With PET-OMat-S (machine-learned potential), we obtain for a neutral As vacancy (site 3 of 4) in Al3PAs2 (space group Cm) (36-atom cell, from the pure elements) a formation energy E_f of 3.6 eV.

With SevenNet-l3i5 (machine-learned potential), we obtain for ScInGa₂O₆ (scandium indium gallium oxide) (space group P-3m1, trigonal) a volume per atom of 12 Å³/atom.

Calculations on a Sb-for-Pb substitution (next to 3 S and 3 Se) in Pb₃S₂Se (space group P-3m1, trigonal) (16.7% Sb-doped) with WC yield a computed HOMO-LUMO energy gap ΔEHL of 0.000 eV.

Calculations on AlGa₃P₄ (aluminum gallium phosphide) (space group P-43m, cubic) with GGA-PBE yield a volume per atom of 21 Å³/atom.

With GGA-PBEsol, we obtain for B substituting for C (site 7 of 8) in SnSi7C8 (space group R3m) (4.17% B) a computed largest energy gap near the Fermi level of 0.865 eV and a computed HOMO-LUMO energy gap ΔEHL of 0.000 eV.

With PW91, we obtain for the (111) surface of Au (space group Fm-3m) (4.7 Å film) (remark: doubtful: it includes the strain energy of another functional's geometry) a specific surface energy of 0.6 J m-2. When Au (fcc, Fm-3m) is measured, the mean surface energy is 1.4 J/m² (solid surface tension).

With r²SCAN, we obtain for TiSiO4 (space group C2) a computed band gap Eg of 4.3 eV.

With r2SCAN+rVV10, we obtain for Li₃VO₄ (lithium vanadium oxide) (space group Pmn2₁, orthorhombic) (remark: doubtful) a directional harmonic mean hole mass ⟨1/mh*⟩⁻¹ of 2.850 m_e.

Calculations on a neutral P vacancy in In3PSb2 (space group Cm) (30-atom cell) with GGA-PBEsol yield a mean radial displacement of the defect's first coordination shell (positive outward) of -0.211 Å and a maximum host-atom displacement of 0.539 Å.

Calculations on In4GaP3As2 (space group P1) with PBE+D3(BJ) yield a volume per atom of 26 Å³/atom.

With GGA-PBE, we obtain for S substituting for P in LiCu2P2 (space group I4/mmm) (25% S) a density of states within about 0.4 eV of the Fermi energy of 0.213 states/eV per atom.

Calculations on intermetallic FeCo₂Ni₂Pd₃ (space group Pm, monoclinic) with GGA-PBEsol yield a D_calc of 10.36 g/cc, an average nearest-neighbour interatomic distance of 2.514 Å, a lattice parameter a of 5.259 Å, a lattice parameter b of 2.623 Å, a unit-cell parameter c of 7.094 Å and a lattice parameter β (conventional cell) of 90.14 deg.

With PET-OMAD-S (machine-learned potential), we obtain for AlBN₂ (space group R3m, rhombohedral) a volume per atom of 8 Å³/atom.

Calculations on Mo₃PtSe₆Te₂ (space group Pm, monoclinic) with rVV10 yield a volume per atom of 23 Å³/atom.

Calculations on O substituting for N in Sc3LaN (space group Pm-3m) (25% O) with LDA yield a lattice parameter a of 4.537 Å, a mean dopant-site bond length (CN = 6) of 2.288 Å and a change in cell volume per atom of -0.115 %.

With r2SCAN+rVV10, we obtain for a 2D slab of GeS₂Sn (space group Pmc2₁, orthorhombic) (layer count 4) (remark: doubtful) a CBM depth below vacuum of 4.7 eV.

Calculations on the (11-20) surface of CdSiCTe (space group R3m) (5.8 Å film) with LDA (remark: doubtful: it includes the strain energy of another functional's geometry) yield a specific surface energy of 0.6 J m-2.

With PBE+D3(BJ), we obtain for a 2D slab of Sb₂Te₃ (space group R-3m, rhombohedral) (layer count 2) an ionization potential (IP) of 4.6 eV.

Calculations on a neutral Zn interstitial in MgZn3O4 (space group P3m1) (32-atom cell, from the pure elements) with r²SCAN yield a formation energy E_f of 4.2 eV.

With r2SCAN+rVV10, we obtain for a Pb-for-As substitution (next to 6 Te) in As₂Te₃ (space group C2/m, monoclinic) (1 of 12 replaced) a computed HOMO-LUMO energy gap ΔEHL of 0.000 eV.

With HSE06@PBE, we obtain for a KS₂Sb(001) slab (space group C2/c, monoclinic) (d_slab = 8.9 Å) a computed band gap Eg of 2.2 eV. Measurements on bulk KS2Sb (C2/c) find a band gap of 1.67 eV (polycrystal, 300 K, database entry flagged as not calculated).

Calculations on Co3Cu (space group P-6m2) with EAM (force field) yield an elastic constant C44 of 57.18 GPa.

Calculations on Hf₅Te₄ (hafnium telluride) (space group I4/m, tetragonal) with GGA-PBE yield a volume per atom of 24 Å³/atom.

With GGA-PBE, we obtain for CaGaN (calcium gallium nitride) (space group P4/nmm, tetragonal) a lattice parameter a of 3.598 Å and a unit-cell parameter c of 7.559 Å. Measurements on it find a = 3.57, c = 7.558 Å (Z phase, filled θ-CuTi type).

Calculations on a (11-20) surface slab of YB₂ (yttrium boride) (ca. 10 Å thick, outermost yttrium exchanged for aluminum) with LDA yield a density of states within about 0.2 eV of the Fermi energy of 0.355 states/eV per atom.

With MS2, we obtain for In substituting for Sn in SnGeSe4 (space group I-4) (1 in 5) a total spin magnetic moment of the cell of 0.929 μ_B and a maximum atom-resolved spin moment of 0.083 μ_B.

With GGA-PBE, we obtain for a corundum-type In₂O₃(0001) slab (space group R-3c, rhombohedral) (d_slab = 9.8 Å) a specific surface energy of 1.0 J m-2.

With LDA, we obtain for a GePt₄Si(100) slab (space group C2/m, monoclinic) (d_slab = 13.3 Å) a work function φ of 5.3 eV.

Calculations on a Pt-for-Ir substitution in C15 Ir₂Sc (6.25% Pt-doped) with GGA-PBEsol yield a density of states within about 0.4 eV of the Fermi energy of 0.744 states/eV per atom.

Calculations on SeTe₂Zn₃ (space group P3m1, trigonal) with GGA-PBEsol yield a θD^el of 236.1 K.

Calculations on an As-for-Si substitution (10-fold site) in RuPdSi₄ (ruthenium palladium silicide) (space group R-3m, rhombohedral) (3.57% As-doped) with GGA-PBEsol yield a lattice parameter a of 4.017 Å, a unit-cell parameter c of 19.77 Å, a mean dopant-site bond length (CN = 10) of 2.716 Å and a change in cell volume per atom of 0.636 %.

With r²SCAN, we obtain for an intermetallic CoNiAl₂(001) slab (space group P2₁, monoclinic) (d_slab = 9.1 Å) a density of states within about 0.2 eV of the Fermi energy of 0.580 states/eV per atom.